Simulation summary

crystal & space group & functional & remark & result & experiment \\
\hline
L10 FePt & - & r2SCAN+rVV10 & - & magnetic moment per atom 1.76 μB per atom & net moment 1.7 μB/atom \\
MgPb$_{3}$S$_{2}$Se$_{2}$ & No. 160 & r2SCAN+SOC & doubtful: it includes the strain energy of another functional's geometry & formation energy from the elements -0.77 eV/atom & - \\